{"formula": "YInS₂", "sg": "R-3m", "xc": "PBEsol", "remark": "without LO-TO splitting", "top optical phonon [cm-1]": 261}
{"formula": "CuAlSe₂", "sg": "P6₃/mmc", "xc": "r²SCAN+D3(BJ)-ATM", "remark": "without LO-TO splitting", "top optical phonon [cm-1]": 398}
{"formula": "Mg4SSe3", "sg": "Pm-3m", "case": "+1.6% uniaxial strain along [110]", "xc": "r2SCAN", "remark": "without LO-TO splitting", "top optical phonon [cm-1]": 244}
{"formula": "Cs₂LiTlCl₆", "sg": "Fm-3m", "case": "biaxially strained by +0.5% in the (001) plane", "xc": "r2SCAN", "remark": "without LO-TO splitting", "top optical phonon [cm-1]": 262}
{"formula": "CsNbO₃", "sg": "R3m", "xc": "r²SCAN+D3(BJ)", "remark": "without LO-TO splitting", "top optical phonon [cm-1]": 670}
{"formula": "AgAl₅", "sg": "P-1", "xc": "EAM (force field)", "remark": "without LO-TO splitting", "top optical phonon [cm-1]": 293}
{"formula": "ordered LuIn₁.₅Ga₁.₅N₄", "sg": "P3m1", "case": "in the Sc₂In₃Ga₃N₈ lattice", "xc": "PET-MAD-S 1.6 (machine-learned potential)", "remark": "without LO-TO splitting", "top optical phonon [cm-1]": 718}
{"formula": "BaCaCO₃F₂", "sg": "P6₃/mmc", "xc": "r2SCAN", "remark": "without LO-TO splitting", "top optical phonon [cm-1]": 1476}
{"formula": "Hf₂PtSi₂", "sg": "Immm", "xc": "PBEsol", "remark": "without LO-TO splitting", "top optical phonon [cm-1]": 484}
{"formula": "InB3N4", "sg": "P-43m", "case": "at 12 GPa", "xc": "r2SCAN", "remark": "without LO-TO splitting", "top optical phonon [cm-1]": 1058}
{"formula": "MnNi₇", "sg": "Fm-3m", "xc": "SevenNet-l3i5 (machine-learned potential)", "remark": "without LO-TO splitting", "top optical phonon [cm-1]": 307}
{"formula": "CoRh2Ni", "sg": "I-4m2", "xc": "PBEsol", "remark": "without LO-TO splitting", "top optical phonon [cm-1]": 256}
{"formula": "BaAuO₂", "sg": "P6₃/mmc", "case": "[0001]–[11-20] shear strain: +2.25%", "xc": "r2SCAN", "remark": "without LO-TO splitting", "top optical phonon [cm-1]": 695}
{"formula": "ordered GeS₀.₄Se₀.₆", "sg": "I4/mmm", "xc": "r2SCAN", "remark": "without LO-TO splitting", "top optical phonon [cm-1]": 226}
{"formula": "La₂Fe₂Al₂C", "sg": "C2/m", "case": "biaxially strained by +1.6% in the (001) plane", "xc": "HSE12s", "remark": "without LO-TO splitting", "top optical phonon [cm-1]": 753}
{"formula": "Ra4SrO5", "sg": "I4/m", "case": "on the lattice of Ba4SrO5", "xc": "PBEsol", "remark": "without LO-TO splitting", "top optical phonon [cm-1]": 327}
{"formula": "NaBaAlH₆", "sg": "F-43m", "xc": "PET-OMAD-S+D3(BJ) (machine-learned potential)", "remark": "without LO-TO splitting", "top optical phonon [cm-1]": 1462}
{"formula": "wurtzite-stannite Cu₂ZnSiS₄", "case": "biaxially strained by -1.5% in the (001) plane", "xc": "r2SCAN", "remark": "without LO-TO splitting", "top optical phonon [cm-1]": 530}
{"formula": "beta-Si₃N₄", "case": "biaxially strained by +1.5% in the (0001) plane", "xc": "PBEsol", "remark": "without LO-TO splitting", "top optical phonon [cm-1]": 1014, "expt.": "unstrained Si3N4 (P63/m): highest zone-centre phonon 1047 cm⁻¹ (Raman)"}
{"formula": "Ca4N2ClI", "sg": "R-3m", "xc": "r2SCAN", "remark": "without LO-TO splitting", "top optical phonon [cm-1]": 492}
{"formula": "SrNiSn₂Si", "sg": "I4mm", "xc": "PET-OMat-S (machine-learned potential)", "remark": "without LO-TO splitting", "top optical phonon [cm-1]": 331}
{"formula": "Y₆C₃Se₂S", "sg": "C2/m", "xc": "r2SCAN", "remark": "without LO-TO splitting", "top optical phonon [cm-1]": 462}
{"formula": "Cu₃SeF₂", "sg": "Immm", "case": "in the Ag₃SeF₂ lattice", "xc": "r2SCAN", "remark": "without LO-TO splitting", "top optical phonon [cm-1]": 235}
{"formula": "BeMg₂O₃", "sg": "Imm2", "xc": "r2SCAN", "remark": "without LO-TO splitting", "top optical phonon [cm-1]": 732}